* RuFe2Pt (P4/mmm), +1% biaxial strain in the (001) plane, other dimensions held: optB88-vdW net magnetization 0.00 Bohr magnetons per atom
* AgBr (F-43m), under biaxial strain of +1.5% in the (001) plane, other dimensions fixed: r²SCAN electron effective mass m* 0.25 m₀ [measured: unstrained AgBr (Fm-3m): electron mass = 0.215 m_e]
* LaCaC12 (P4/mmm), lattice fixed to that of SrLaC12: DFT-LDA computed band gap 0.00 eV
* Ge4S2SeTe (I-4m2), at p = 2 GPa: MACE-MPA-0 (machine-learned potential) cell volume per atom 21.9 Å³ per atom
* KNaH2S2 (Pm), -0.5% biaxial strain in the (001) plane: GGA-PBE wavenumber of the lowest-lying optical phonon at the Brillouin zone centre (negative if imaginary) 45.76 1/cm, average high-frequency dielectric constant 2.968, directionally averaged long-wavelength refractive index 1.723
* Cu2NiPt (C2/m), at p = 4.5 GPa: PET-OMat-S (machine-learned potential) (remark: without LO-TO splitting) highest Γ-point phonon frequency 266 1/cm
* ZrHfO4 (P-4m2): GGA-PBEsol (remark: doubtful: it includes the strain energy of another functional's geometry) heat of formation -3.60 eV/atom
* Pt3Co3FeMn (P4mm): PET-OMat-S (machine-learned potential) heat of formation -0.15 eV/atom